Computed values

MgAgAs-type ScAuSn, uniaxial strain ε = -1% along [001] by DFT (r2SCAN) -> E_strained − E_unstrained 0.734 meV/atom, uniaxial normal stress (compression negative) -1.024 GPa
K3AlP2 (space group Ibam), +1.6% biaxial strain parallel to (001) by hybrid DFT (HSE06) -> computed VBM–CBM gap 1.5 eV
InGa2BP4 (space group R3m) by DFT (r2SCAN) (remark: without LO-TO splitting) -> highest Γ-point phonon frequency 725 cm-1
CaGa2TiO6 (space group R3) by MS-PBEl -> computed lowest direct bandgap 3.623 eV
CaCl2-type ruthenium oxide by MACE-MPA-0 (machine-learned potential) -> E_form -1.2 eV per atom [experiment: RuO2 (P42/mnm): formation enthalpy -72.8 kcal/mol (298 K)]
BaSrZrS4 (space group P21/m), at the lattice parameters of BaSrTiS4 by DSH -> computed VBM–CBM gap 3.9 eV
sulfur(IV) oxide (space group P212121), at 8 GPa by HSE06+D3(BJ) -> computed lowest direct bandgap 3.856 eV
CaY2Ru (space group P4/mmm) by rMS-RPBEl (remark: doubtful) -> mean Fermi speed 2.890 10⁵ m/s
eta-AuSn4 (space group Ccce), uniaxial strain ε = +0.8% along [001] by DFT-PBEsol -> electronic DOS in a window of about ±0.2 eV centered on the Fermi energy 0.448 states/eV per atom, E_strained − E_unstrained 0.253 meV/atom, uniaxial normal stress (compression negative) 0.503 GPa
K2Cd2SPo2 (space group C2/m) by hybrid DFT (HSE06) -> average bond length from K to its 2 closest atoms 3.163 Å
CdBe2S2Se (space group Imm2) by PET-OMat-S (machine-learned potential) (remark: without LO-TO splitting) -> highest Γ-point phonon frequency 550 cm-1
CuHg2AlS4 (space group I-4) by DFT-PBEsol -> E_form -0.5 eV per atom
Ba4AsCl5 (space group Immm) by DD-PBE0 -> computed VBM–CBM gap 3.2 eV
K2BiIO6 (space group Fm-3m) by DFT-PBEsol (remark: doubtful: two programs disagree under PBEsol) -> E_form -1.2 eV per atom
monoclinic hafnium molybdate (space group C2/c), +1% biaxial strain parallel to (001) by DFT (r2SCAN) -> static dielectric constant 13
lutetium pyrosilicate (space group C2/m), at 4 GPa by PBE0-1/3 -> computed VBM–CBM gap 8.2 eV [experiment: Lu2Si2O7 (C2/m) at ambient pressure: optical gap 7.15 eV (10 K, exciton peak in synchrotron VUV luminescence excitation)]
boron monoselenide (space group R-3m), -1% biaxial strain parallel to (0001) by DFT (LDA) -> volume 16 Å³/atom
Sr2Ru4Si3Ge (space group Amm2), at 5 GPa by hybrid DFT (HSE06) -> electronic DOS in a window of about ±0.2 eV centered on the Fermi energy 0.156 states/eV per atom
Ba3SrTa2O9 (space group P-3m1) by TM -> volume 16 Å³/atom [experiment: Ba3SrTa2O9 (P63/mmc): volume 16.34 Å³/atom (diffraction)]
NaBiW2O8 (space group I-4) by r2SCAN0 -> volume 13 Å³/atom
BaTiMnSb2O (space group Pmmm) by hybrid DFT (HSE06) (remark: doubtful: the cells may be in different spin or electronic states, so their differences needn't come from the stated change) -> maximum local spin moment 4.190 Bohr magnetons
Au2GeSe2Te (space group Imm2) by DFT (r2SCAN) -> ρ_calc 7.702 g/cm3, mean nearest-neighbor separation 2.497 Å, cell length a 4.347 Å, b-axis lattice constant 12.33 Å, lattice parameter c 6.049 Å, Au-site bond length averaged over the 4 nearest neighbours 2.639 Å
TaRh2 (space group Cmmm) by r2SCAN+SOC -> electronic DOS in a window of about ±0.2 eV centered on the Fermi energy 0.445 states/eV per atom
MnZnCo2Se4 (space group P-42m) by revTPSS -> computed VBM–CBM gap 0.0 eV
SrMgZn2F8 (space group Cmmm), +2.4% biaxial strain parallel to (001) by DFT (r2SCAN) -> static dielectric constant 10
TiRuNiAl (space group F-43m) by RPA@r2SCAN (remark: doubtful: it includes the strain energy of another functional's geometry) -> E_form -0.6 eV per atom
AgCuCdGeSeS3 (space group P1) by hybrid DFT (HSE06) -> electron effective mass m* 0.16 m_e
YGaAl2N4 (space group Pmm2) by DFT-PBEsol -> static dielectric constant 11
Li2CdThTe4 (space group P2/m) by DFT (r2SCAN) -> ρ_calc 6.133 g/cm3, mean nearest-neighbor separation 3.008 Å, cell length a 7.526 Å, b-axis lattice constant 4.407 Å, lattice parameter c 7.536 Å, lattice parameter β (conventional cell) 109.8 °
ordered SnSe0.2Te0.8 (space group C2/m) by PET-OMat-S (machine-learned potential) -> modulus of rigidity (Hill average) 19.78 GPa, Hill-averaged Young's modulus 50.90 GPa, maximum phonon frequency at Γ (simulation cell) 115.6 cm-1, VRH Poisson's ratio 0.287, longitudinal acoustic velocity (polycrystalline average) 3.274 km/s, polycrystalline shear wave velocity 1.789 km/s
RhCoP (space group F-43m) by PBEsol+SOC -> computed VBM–CBM gap 0.0 eV
CsInBr2 (space group R-3m), +2.25% biaxial strain parallel to (0001) by BLYP -> E_strained − E_unstrained 2.264 meV/atom, average in-plane normal stress (+ tensile, − compressive) 0.338 GPa